{"compound": "Co₂Pt₂Cu₃ intermetallic", "space_group": "No. 107", "method": "HSE06", "calculated band-gap energy [eV]": 0.00}
{"compound": "CdCu₂GeS₄", "space_group": "No. 31", "system": "under 12 GPa pressure", "method": "r²SCAN-L", "calculated band-gap energy [eV]": 1.19, "observed": "CdCu2GeS4 (Pmn21) at ambient pressure: band gap = 2.04 eV (powder, external quantum efficiency edge)"}
{"compound": "MoCo3Si4", "space_group": "R3", "system": "-1.5% biaxial strain in the (10-10) plane", "method": "GAM", "calculated band-gap energy [eV]": 0.00}
{"compound": "Ag₃PS₄", "space_group": "No. 121", "method": "SCAN+rVV10", "calculated band-gap energy [eV]": 1.40, "observed": "Ag3PS4 (Pmn21): band gap = 2.43 eV (powder, diffuse reflectance)"}
{"compound": "Al7As3Sb4", "space_group": "R3", "system": "on the lattice of Ga7As3Sb4", "method": "HSEsol", "calculated band-gap energy [eV]": 1.74}
{"compound": "PbSn2Se2Te", "space_group": "P3m1", "method": "r2SCAN", "remark": "doubtful: the cell may not be fully relaxed", "calculated band-gap energy [eV]": 0.15}
{"compound": "alpha-MoTe₂", "system": "+0.75% equibiaxial strain in (11-20)", "method": "LDA", "calculated band-gap energy [eV]": 0.66, "observed": "unstrained MoTe2 (P63/mmc): band gap = 1.0 eV (single crystal, resistivity versus temperature)"}
{"compound": "In2SeS", "space_group": "P-6m2", "system": "-1% biaxial strain in the (0001) plane", "method": "B3LYP", "calculated band-gap energy [eV]": 1.80}
{"compound": "niobium silicide Nb₅Si₃", "space_group": "No. 140", "system": "-3.6% biaxial (110) strain at constant perpendicular cell length", "method": "HSE06", "calculated band-gap energy [eV]": 0.00, "observed": "unstrained Nb5Si3 (I4/mcm): band gap = 0 eV (metallic, no gap)"}
{"compound": "barium nickel antimonide BaNi₂Sb₂", "space_group": "No. 139", "method": "HSE06", "calculated band-gap energy [eV]": 0.00}
{"compound": "ZrSc₂Pt₃Zn₃ intermetallic", "space_group": "No. 38", "method": "HSE06", "calculated band-gap energy [eV]": 0.00}
{"compound": "CaFeOTe", "space_group": "No. 11", "system": "-2% equibiaxial strain in (001)", "method": "B3PW91", "calculated band-gap energy [eV]": 2.82}
{"compound": "C₈H₆CrS₄", "space_group": "No. 2", "method": "DD-RSH-CAM", "calculated band-gap energy [eV]": 3.69}
{"compound": "MnCo₃Ni₂ intermetallic", "space_group": "No. 38", "method": "HSE06", "calculated band-gap energy [eV]": 0.00}
{"compound": "Ag₃CuHg₂S₈Si₂", "space_group": "No. 1", "method": "HSE06", "calculated band-gap energy [eV]": 1.68}
{"compound": "Co3IrNi2", "space_group": "P2/m", "method": "TM", "calculated band-gap energy [eV]": 0.00}